DFT results

Within PBEsol, L12 Pd3Au (+2% biaxial strain in the (110) plane, other dimensions held) is found to have a lowest optical phonon at the zone centre (negative if imaginary) of 108.6 cm⁻¹.
zinc-blende GeC (+2.4% uniaxial strain along [111]) was studied in LDA, where its calculated smallest direct gap equals 2.866 eV.
Within PET-OMat-S (machine-learned potential), NaAuCl2 (P4/mmm, No. 123) is found to have a volume of 22.3 Å³/atom.
Co2PAs2Cl (P2_1, No. 4) was studied in PBEsol (remark: doubtful: the average over energy may be far from the value at the Fermi level itself, and can even change the other way), where its density of states within about 0.4 eV of the Fermi level equals 0.354 states/eV per atom.
Within PBE, rutile TiO2 (P42/mnm) (-2.4% uniaxial strain along [001]) is found to have a volume of 10.6 Å³/atom. Experiment gives unstrained TiO2 (P42/mnm) a volume of 10.40 Å³/atom (diffraction).
BN (Fmm2, No. 42) (-2.4% biaxial strain in the (010) plane) was studied in HSE06@PBE, where its calculated band gap equals 4.75 eV. When unstrained BN (h-BN, P63/mmc) is measured, the band gap is 6.1 eV.
Within r2SCAN, Na3PaF8 (I4/mmm, No. 139) is found to have a lattice constant a of 5.422 Å, a lattice constant c of 10.82 Å, a density of 4.720 g/cm³, a mean distance to the nearest neighbour of 2.255 Å, a shortest distance from Pa to its first shell of neighbours of 2.208 Å and a longest distance from Pa to its first shell of neighbours of 2.208 Å. As measured, it has a = 5.487, c = 10.89 Å (tetragonal).
Within PBE, SiNbCN (P4/mmm, No. 123) is found to have a resistivity times mean free path, ρλ (in the basal plane) of 5.713 10⁻¹⁶ Ω m² and a resistivity times mean free path, ρλ (along c) of 6.256 10⁻¹⁶ Ω m².
SrCaTiSnO6 (I-4, No. 82) (-0.5% biaxial strain in the (100) plane) was studied in PET-OMat-S (machine-learned potential), where its energy relative to the unstrained cell equals 0.613 meV/atom and its mean in-plane stress, positive in tension equals -1.557 GPa.
Within PBEsol, InGa2As2Sb (I-4m2, No. 119) (+1.2% shear strain between [110] and [001]) is found to have a mean distance to the nearest neighbour of 2.536 Å, a shortest distance from Sb to its first shell of neighbours of 2.617 Å and a longest distance from Sb to its first shell of neighbours of 2.625 Å.
Within PBE0, MoWTe4 (P-6m2, No. 187) is found to have a calculated band gap of 1.85 eV.
Within LAK, SnGe3S4 (Pm, No. 6) (remark: doubtful: it includes the strain energy of another functional's geometry) is found to have an energy of formation of -0.29 eV/atom.
Er3FeSi3 (C2/m) was studied in PBE, where its energy of formation equals -0.75 eV/atom.
FeCo (R-3m, No. 166) (on the lattice of IrCo) was studied in PBEsol, where its Drude plasma energy (along c) equals 5.776 eV, its resistivity times mean free path, ρλ (mean over directions) equals 6.600 10⁻¹⁶ Ω m², its resistivity times mean free path, ρλ (in the basal plane) equals 5.965 10⁻¹⁶ Ω m² and its resistivity times mean free path, ρλ (along c) equals 8.385 10⁻¹⁶ Ω m².
Within PBE, WGeSi (Cm, No. 8) (-0.8% uniaxial strain along [001]) is found to have a density of states within about 0.4 eV of the Fermi level of 0.193 states/eV per atom.
Within MACE-MPA-0 (machine-learned potential), ZrSn2SiO8 (Cmm2) is found to have a lowest optical phonon at the zone centre (negative if imaginary) of 110.0 cm⁻¹.
Within PBE, BaPbSn2O6 (P4/mmm, No. 123) (remark: doubtful: it includes the strain energy of another functional's geometry) is found to have an energy of formation of -1.73 eV/atom.
Zn2Si2Se3Te3 (Cm, No. 8) was studied in PBE+D3(BJ), where its density of states within about 0.2 eV of the Fermi level equals 0.299 states/eV per atom.
Within mBJ, Pb2ZrTiO6 (R3m, No. 160) (+0.5% biaxial strain in the (0001) plane) is found to have a hole mass (harmonic mean over directions) of 0.758 m_e.
WPO5 (Pnma, No. 62) was studied in PBE (remark: doubtful), where its density of states within about 0.4 eV of the Fermi level equals 0.368 states/eV per atom.
Within r2SCAN+rVV10, fluorite CeO2 is found to have a hole mass (harmonic mean over directions) of 1.381 m_e, a shear modulus (Hill average) of 81.12 GPa, a Young's modulus (Hill average) of 214.0 GPa, an elastic constant C11 of 367.3 GPa and an elastic constant C12 of 111.7 GPa. In experiments on CeO2 (Fm-3m), the shear modulus is 82.7 GPa (cubic fluorite, ceramic, ultrasonic shear sound speed and XRD density), the Young's modulus is 215 GPa (polycrystal, nanoindentation), the C11 is 403 GPa (Brillouin scattering) and the C12 is 105 GPa (fluorite, single crystal, 298 K).
Within WC, AlInN2 (R-3m, No. 166) (remark: doubtful) is found to have a hole mass (harmonic mean over directions) of 0.643 m_e.
GeWSe4 (P2/m, No. 10) (on the lattice of SnWSe4) was studied in rev-vdW-DF2, where its density of states within about 0.2 eV of the Fermi level equals 0.416 states/eV per atom.
Within PET-OMAD-S (machine-learned potential), an isolated sheet of TiZr2S6 (-1.2% uniaxial strain in its plane, at right angles to a shortest lattice vector) is found to have an energy relative to the unstrained cell of 1.168 meV/atom and a uniaxial stress, positive in tension of -0.870 N/m.